Simulation summary

crystal, space group, system, experiment, functional, remark, result
AlGa₂P₂As, #25, -, -, r2SCAN meta-GGA, -, harmonic average of the effective mass of holes over crystal directions 0.253 m_e
Ga₈Te₃Se₅, #156, biaxially strained by +1.5% in the (0001) plane, -, rev-vdW-DF2, -, strain energy per atom 3.251 meV atom⁻¹; mean in-plane stress σ_∥ (positive = tensile) 1.291 GPa
CrMo₃WC₅, #38, -, -, r2SCAN meta-GGA, -, "near-Fermi-level density of states (DOS, window half-width ≈ 0.2 eV) 0.216 states/eV per atom"
Al₃Ir₈Mg₄Si, #221, -, -, DFT (PBEsol), -, formation energy per atom -0.64 eV per atom
Sn₂GeTe₆, #164, -, -, rev-vdW-DF2, -, "near-Fermi-level density of states (DOS, window half-width ≈ 0.2 eV) 0.603 states/eV per atom"
NiPt₂Ta, #119, -, -, DFT (PBEsol), -, "speed of sound (longitudinal, polycrystalline) 4.818 km/s; polycrystalline shear wave velocity 2.456 km/s; Debye temperature from elastic constants 337.3 K"
MnCo5Ga2, I4/mmm, -, -, DFT (PBEsol), -, cell volume per atom 11.2 Å3/atom
V₅S₄Se₆, #156, constrained to the Sn₅S₄Se₆ lattice, -, rev-vdW-DF2, -, "near-Fermi-level density of states (DOS, window half-width ≈ 0.4 eV) 1.056 states/eV per atom; DOS spin polarization near E_F 78.88 %; highest spin magnetic moment among all atomic sites 1.444 Bohr magnetons"
Hf2NbSb, Ama2, -, -, r2SCAN meta-GGA, -, formation energy per atom -0.29 eV per atom
Ag₄SrGe₃, #123, -, -, r2SCAN+D3(BJ), -, cell volume per atom 20.3 Å3/atom
AuRb₂Br₇, #139, -, -, DFT (PBEsol), -, cell volume per atom 34.6 Å3/atom
Pt5Ag4, I4/m, -, -, r2SCAN meta-GGA, -, formation energy per atom -0.01 eV per atom
CoSi₂, #191, -, "CoSi2 (Fm-3m): formation enthalpy = -98.7 kJ/mol (powder, 298 K, Knudsen effusion mass spectrometry)", DFT-LDA, doubtful: it includes the strain energy of another functional's geometry, formation energy per atom 0.26 eV per atom
Hg₃MgSeTe₃, #160, -, -, HSE06 hybrid DFT, -, computed lowest direct band-gap energy E_dir 0.455 eV
Hf₄O₄TeS₃, #38, -, -, SevenNet-0+D3(BJ) (machine-learned potential), -, formation energy per atom -2.52 eV per atom
AuPd₂Te₆, #162, biaxially strained by -1.2% in the (0001) plane, -, r2SCAN meta-GGA, -, strain energy per atom 2.813 meV atom⁻¹; mean in-plane stress σ_∥ (positive = tensile) -1.466 GPa
HgCd₃Se₄, #160, -, -, HSE06 hybrid DFT, -, computed lowest direct band-gap energy E_dir 0.874 eV; harmonic average of the effective mass of holes over crystal directions 0.199 m_e; modulus of rigidity (Hill average) 16.56 GPa; E_VRH 44.78 GPa; c11 77.90 GPa; c12 39.42 GPa
VSe, #63, -, -, DFT (PBEsol), -, unit-cell parameter a 3.781 Å; unit-cell parameter b 5.960 Å; lattice parameter c 5.939 Å; mass density 6.449 g/cm³; average nearest-neighbor distance 2.552 Å
RuNbK₂O₆, #225, -, -, DFT (PBEsol), -, "Hill-averaged Poisson ratio 0.246; speed of sound (longitudinal, polycrystalline) 8.287 km/s; polycrystalline shear wave velocity 4.812 km/s; Debye temperature from elastic constants 694.0 K"
AlRu₃Cr₂, #123, -, -, optB88-vdW, doubtful: it includes the strain energy of another functional's geometry, formation energy per atom -0.13 eV per atom
InC₁₂, -, "sheet, constrained to the LiC₁₂ lattice", -, DFT (PBEsol), -, workfunction 3.62 eV
Fe₃MnP₄, #25, -, -, HSE06 hybrid DFT, doubtful: it includes the strain energy of another functional's geometry, formation energy per atom 0.56 eV per atom
PbCdCs₂O₄, #10, -, -, MACE-MPA-0 (machine-learned potential), -, cell volume per atom 18.7 Å3/atom
CuPt₅P, #123, -, -, r2SCAN meta-GGA, -, "near-Fermi-level density of states (DOS, window half-width ≈ 0.2 eV) 0.734 states/eV per atom"